DFT results

HSEsol predicts that scheelite-type PbWO4 (space group I41/a) (ε_[001] = +1%, uniaxial) has a theoretical smallest direct gap of 4.574 eV. As measured, unstrained PbWO4 (I41/a) has an optical gap of 4.2 eV (room-temperature reflectance maximum).
mBEEF gives Ge5Se3Te2 (space group C2/m) (external pressure of 1.5 GPa) (remark: doubtful: the gap is so narrow that the bands may be crossed or inverted) a theoretical smallest direct gap of 0.178 eV.
HSE06 predicts that SrPtO3 (space group Imma) has a theoretical smallest direct gap of 1.397 eV.
HSE06+D3 gives C3H9ClPb (space group P21/m) (at 4 GPa) a theoretical smallest direct gap of 5.402 eV.
PBEsol predicts that Cs3KRb2O6 (space group Imm2) has a theoretical smallest direct gap of 1.855 eV.
rev-vdW-DF2 predicts that ScGe2SbTe5 (space group P3m1) has a theoretical smallest direct gap of 0.421 eV.
WC gives LiBiO2 (space group P21/m) a theoretical smallest direct gap of 2.266 eV.
HSE06 gives AlB2P3 (space group P63mc) a theoretical smallest direct gap of 2.009 eV.
mBEEF predicts that cubic LaGaO3 has a theoretical smallest direct gap of 4.253 eV. In the lab, LaGaO3 (Pnma) shows a band gap of 4.4 eV.
BLYP predicts that AlAsO4 (space group C2221) (ε_biax = -3% in the (001) plane) has a theoretical smallest direct gap of 4.392 eV.
HSE06 predicts that NaLiV2S4 (space group P-3m1) (on the lattice of NaLiTa2S4) has a theoretical smallest direct gap of 0.676 eV, a hole mass (harmonic mean over directions) of 1.070 m_e, a shear modulus (Hill average) of 45.41 GPa, a Young's modulus (Hill average) of 107.5 GPa, an elastic constant C11 of 140.9 GPa and an elastic constant C12 of 32.45 GPa.
HSE06 gives zinc-blende CdSe a theoretical smallest direct gap of 1.492 eV and a hole mass (harmonic mean over directions) of 0.258 m_e. In the lab, it shows a band gap of 1.7 eV (sphalerite, 300 K, direct). In the lab, CdSe (P63mc) shows a hole mass of 0.6 m_e (density-of-states).
HSE06 predicts that Pb3In2O6 (space group I4/mmm) has a theoretical smallest direct gap of 2.235 eV and a median energy of the optical transitions of 6.432 eV.
sX-LDA gives SbInF6 (space group R-3) (biaxially strained by -2.25% in the (0001) plane, cell otherwise fixed) a theoretical smallest direct gap of 4.659 eV.
PBEsol gives IrInS4 (space group P2/m) a theoretical smallest direct gap of 0.751 eV.
HSE06 gives Ca2ScNbO6 (space group Fm-3m) a theoretical smallest direct gap of 4.342 eV.